Compound & Symmetry & Case & Method & Result & observed \\
\hline
monoclinic MgNiGe3As4 & C2/m & - & r2SCAN+rVV10 & formation energy from the elements -0.17 eV/atom & - \\
hexagonal KFeSiO4 & P6_3 & start: r²SCAN & G₀W₀@r2SCAN & G₀W₀(r²SCAN) bandgap 5.28 eV; smallest direct QP gap between same-spin bands from single-shot GW on r2SCAN 5.28 eV; energy separation between spin-up and spin-down conduction band edges from one-shot GW on r2SCAN 0.00 eV; energy separation between the spin-up and spin-down valence band maxima in single-shot GW starting from r2SCAN 0.00 eV & - \\
Cu2Mn(PO4)2 & P-1 & - & r2SCAN+U & mass density 3.99 g/cc; formation energy ΔE_cp relative to the most competing phases 66 meV per atom & - \\
cubic TiMnRuAl & F-43m & j: 0.7, double counting: fixed, bands: pbesol, kelvin: 600 & PBEsol+DMFT at 600 K with J = 0.7 eV and a fixed double counting, paramagnetic & gap in the paramagnetic DMFT spectral function 0.0 eV; maximum persistent local magnetic moment along one axis in the paramagnetic state (DMFT) 2.00 μ_B; largest unscreened (instantaneous) local moment along one axis within DMFT 2.60 μ_B & - \\
rhombohedral In2S3 & R-3c & - & r²SCAN & volume 22.3 Å³/atom & volume 21.83 Å³/atom (diffraction) \\
cubic Sb2Si3S6 & I-43m & - & r2SCAN+rVV10 & mass density 3.26 g/cc; formation energy ΔE_cp relative to the most competing phases 104 meV per atom; cohesion energy 4.01 eV/atom & - \\
monoclinic KCN & C2/m & - & r²SCAN & formation energy from the elements -0.32 eV/atom & KCN (Fm-3m): formation enthalpy -112.5 kJ/mol (298 K) \\
K3Na(SeS)(CO3) & P31m & - & r²SCAN & formation energy from the elements -1.56 eV/atom & - \\